Simulation summary

According to DFT (PBEsol), a two-dimensional crystal of Ga2SeTe (-0.5% biaxial strain in its plane) (remark: doubtful) has an electron affinity of 4.1 eV.

At the DFT (PBE) level, Ge2HfRu2Sr in Pmn2_1 (-1% uniaxial strain along [010]) shows a longest distance from Ru to its first shell of neighbours of 3.189 Å and a mean transverse strain of 0.175 %.

According to DFT (PBE), CPbSiSn in R3m has a density of states within about 0.2 eV of the Fermi level of 0.288 states/eV per atom.

At the DFT (PBE) level, rutile tungsten dioxide in P4_2/mnm shows a volume of 11 Å³/atom. In experiments on WO2 (P21/c), the volume is 11.09 Å³/atom (diffraction).

At the r²SCAN+SOC level, GeSiW in I4mm (at 3 GPa) shows a density of states within about 0.2 eV of the Fermi level of 0.095 states/eV per atom.

At the PBE+D3(BJ) level, trigonal selenium (at 6 GPa) shows a change in volume of -13.56 %.

At the SevenNet-0 (machine-learned potential) level, Co6Ge6Mg in P6/mmm (-0.5% biaxial strain in the (10-10) plane) shows an energy relative to the unstrained cell of 0.526 meV/atom and a mean in-plane stress, positive in tension of -1.292 GPa.

At the r²SCAN+SOC level, Au3Pd5Sn8 in Pm (on the lattice of Au3Cu5Sn8) shows a density of states within about 0.4 eV of the Fermi level of 0.390 states/eV per atom.

At the GW (G0W0@PBEsol) level, Al4N3F3 in C2 shows a calculated smallest direct gap of 5.071 eV.

At the PET-OMAD-S (machine-learned potential) level, AsIn3P2 in I-4m2 shows a lowest optical phonon at the zone centre (negative if imaginary) of 55.14 cm⁻¹.

According to SevenNet-0 (machine-learned potential), cubic potassium chromium trifluoride (at 4 GPa) has a volume of 14 Å³/atom. In the lab, KCrF3 (I4/mcm) at ambient pressure shows a volume of 14.69 Å³/atom (diffraction).

At the DFT (PBE) level, CHf2Si in R-3m (+2% biaxial strain in the (0001) plane) (remark: doubtful: the k-mesh, or the interpolation on it, may be too coarse) shows a density of states within about 0.2 eV of the Fermi level of 0.385 states/eV per atom and a mean Fermi velocity of 5.589 10⁵ m/s.

According to GW (G0W0@PBEsol), AlGa2N3 in P3m1 (+3% uniaxial strain along [11-20]) has a calculated band gap of 3.6 eV. In experiments on AlGa2N3 (alloy, P63mc), the band gap is 4.09 eV (film, photoluminescence peak).

According to PET-MAD-S 1.6 (machine-learned potential), TiNb4N5 in Immm has a volume of 11 Å³/atom.

At the optB86b-vdW level, HfPt2Te6 in C2/m shows a density of states within about 0.2 eV of the Fermi level of 0.316 states/eV per atom.

At the DFT (PBE) level, Nb2NiO8Sn in C2/m (+1% biaxial strain in the (001) plane) shows a largest spin moment on one atom of 1.579 μB, an energy relative to the unstrained cell of 1.323 meV/atom and a mean in-plane stress, positive in tension of 1.773 GPa.